First-principles data

Nb₂Co in I4/mcm, No. 140, -3% (110) biaxial strain by r²SCAN -> lattice constant a 6.106 Å, lattice constant c 4.850 Å, density 9.011 g/cm³, mean distance to the nearest neighbour 2.538 Å, shortest distance from Nb to its first shell of neighbours 2.545 Å, longest distance from Nb to its first shell of neighbours 3.325 Å
CdZnTe₂ in Pmm2, No. 25, +1% (001) biaxial strain by bond-order (force field) -> energy relative to the unstrained cell 1.055 meV/atom, mean in-plane stress, positive in tension 0.550 GPa
KFeO₆Cl in P312, No. 149 by r²SCAN (remark: doubtful) -> hole mass (harmonic mean over directions) 2.093 m_e
BaSrMo₂O₈ in Pm, No. 6 by PET-OMAD-S (machine-learned potential) -> bulk modulus 43 GPa
Sr2Mg5Ga3 in Amm2 by PET-MAD-S 1.6 (machine-learned potential) -> bulk modulus 36 GPa
PdSe2 in Pa-3, at 8 GPa by PET-OMAD-S (machine-learned potential) (remark: without LO-TO splitting) -> highest zone-center phonon frequency 220 cm-1; vs experiment: PdSe2 (orthorhombic puckered pentagonal layered, Pbca) at ambient pressure: highest zone-centre phonon 271.5 cm⁻¹ (300 K, Raman)
MgZn₂SeTe₂ in P3m1, No. 156, +3.6% axial strain in the [0001] direction by revTPSS -> volume 28.4 Å³/atom
RbAg₂H₃ in Immm, No. 71, at the lattice parameters of RbNa₂H₃ by r²SCAN -> mean distance to the nearest neighbour 2.171 Å, mean distance from the Ag site to its 5 nearest neighbours 2.318 Å
SrScAu₂Ga₂ in P3̄m1, No. 164 by GGA-PBEsol (remark: without LO-TO splitting) -> highest zone-center phonon frequency 220 cm-1
wolframite-type gallium tantalate, under biaxial strain of +2.4% in the (001) plane, other dimensions fixed by r²SCAN (remark: without LO-TO splitting) -> highest zone-center phonon frequency 790 cm-1
InAlPAs in Pmm2, No. 25, +1.5% axial strain in the [001] direction by r²SCAN+D3(BJ) -> volume 24.0 Å³/atom
NiAs-type IrSn, +1.5% (112̄0) biaxial strain by optB88-vdW -> density of states within about 0.2 eV of the Fermi level 0.392 states/eV per atom, mean Fermi velocity 7.687 10⁵ m/s, energy relative to the unstrained cell 4.930 meV/atom, mean in-plane stress, positive in tension 2.629 GPa